Computed values

Crystal	Symmetry	System	Method	Formation energy per atom [eV per atom]	experiment
ThCr2Si2-type LaPd₂As₂	-	-	revPBE+D3	-0.9	-
CoP₂	P2₁/c	-	vdW-DF3-opt2	-0.6	-
ScPd	Pm3̄m	-	HSEsol	-1.0	formation enthalpy = -179 kJ/mol
EuAuSb	P6₃/mmc	-	revPBE	-0.9	-
farringtonite Mg₃(PO₄)₂	P2₁/c	-	PET-OMATPES (a learned potential that was trained on r²SCAN), at its own relaxed structure and not DFT's	-2.9	formation enthalpy = -3780 kJ/mol (powder, 298 K, tabulated thermochemical value)
WOF₄	P1̄	r2SCAN+rVV10 optimized structure	RPA	-2.5	WOF4 (C2/m): formation enthalpy = -1407 kJ/mol (298 K)
wurtzite CdSe	-	-	HSE06 hybrid DFT	-0.8	formation enthalpy = -32.6 kcal/mol (300 K)
Ag₅SbS₄	Cmc2₁	-	PBE+D3	-0.1	-
zircon (ZrSiO₄)	-	-	r²SCAN+rVV10	-3.5	formation enthalpy = -2035 kJ/mol (powder, 298 K, oxide melt solution calorimetry)
LaIr₃	R3̄m	-	MACE-MPA-0 (a learned potential that was trained on PBE), at its own relaxed structure and not DFT's	-0.5	-
chalcopyrite CuInTe₂	-	-	r2SCAN meta-GGA	-0.4	formation enthalpy = -107.1 kJ/mol
Bi₃O₄Cl	C2/c	-	DFT-LDA	-1.5	-
Tl2Cd2(SO4)3	P213	-	r2SCAN meta-GGA	-1.5	-
USi₃	Pm3̄m	-	OFR2	-0.3	formation enthalpy = -31.2 kcal/mol (298 K)
pyrite-type NiSe₂	-	-	B3LYP	-0.4	formation enthalpy = -26 kcal/mol (298 K)
TlAsS₂	P2₁/c	-	rev-vdW-DF2	-0.3	-
YbCl₂	Pbca	-	r²SCAN+rVV10	-2.7	formation enthalpy = -191.1 kcal/mol (298 K)
Ti₂Ga	P6₃/mmc	-	RPBE	-0.4	formation enthalpy = -117 kJ/mol (powder, 298 K, direct synthesis calorimetry)
A15 Ti₃Ir	-	-	r²SCAN+D3	-0.6	-
B2 ScAg	Pm3̄m	-	DFT (PBE)	-0.3	formation enthalpy = -52.5 kJ/mol, or -0.272 eV/atom
LiBaF₃	Pm3̄m	-	PBE+D3	-3.6	-
BaB₆	Pm3̄m	-	MS2	-0.5	formation enthalpy = -79.6 kcal/mol, or -0.493 eV/atom (298 K)
CsCuZrS₃	Cmcm	-	DFT-LDA	-1.4	-
La₂MgTiO₆	P2₁/c	-	rev-vdW-DF2	-3.5	-